Within DFT (PBEsol), the (010) surface of CdPbO2 (space group P21/m) (6.0 Å film) is found to have a surface formation energy of 0.4 J m⁻². Within DFT (PBEsol), CdZn2O3(010) surface (space group Imm2) (5.0 Å thin film) is found to have a surface formation energy of 1.0 J m⁻². Within PET-OMat-S (machine-learned potential), a substitutional In impurity at the Sn site (InSn) in SnSi2Ge3 (space group P3m1) (1-in-4 replacement) is found to have a substitution energy of 0.2 eV. Within rSCAN, AgCl(10-10) surface (space group P63mc) (14.6 Å thin film) (remark: doubtful: it includes the strain energy of another functional's geometry) is found to have a surface formation energy of 0.1 J m⁻². Within DFT (PBEsol), a nanosheet of Sb2Se3 is found to have an electron affinity of 4.6 eV. BiSbS2Te (space group Cm) was studied in PBE+D3, where its calculated energy gap equals 0.9 eV. Cu2InAl3(110) surface (space group Fmm2) (4.3 Å thin film) was studied in WC (remark: doubtful: it includes the strain energy of another functional's geometry), where its surface formation energy equals 1.2 J m⁻². Within PET-OMAD-S (machine-learned potential), MnP-type PtGe(100) surface (8.6 Å thin film) is found to have a surface formation energy of 1.5 J m⁻². CdZnS2(11-20) surface (space group P3m1) (7.9 Å thin film) was studied in HSE06@PBE, where its IP equals 6.9 eV. Th2S3-type Ti2O3(100) surface (7.8 Å thin film) was studied in SevenNet-l3i5 (machine-learned potential), where its surface formation energy equals 0.7 J m⁻². chalcopyrite CuInSe2(110) surface (4.1 Å thin film) was studied in hybrid DFT (HSE06), where its IP equals 5.9 eV. Experiment gives CuInSe2 (I-42d) an ionisation energy of 5.65 eV (single crystal, (011) face, photoelectron spectroscopy). A nanosheet of SnGeSe4 was studied in DFT (r2SCAN), where its electron affinity equals 5.6 eV.